Calculated properties

compound, symmetry, system, functional, volume [Å³ per atom], observed
chalcopyrite AgGaSe2, "I-42d, no. 122", -, DFT (PBEsol), 24, volume = 24.26 Å³/atom (diffraction)
ZnTe, F-43m, +1% uniaxial strain along [111], PET-OMAD-S+D3(BJ) (machine-learned potential), 27, unstrained ZnTe (F-43m): volume = 28.08 Å³/atom (diffraction)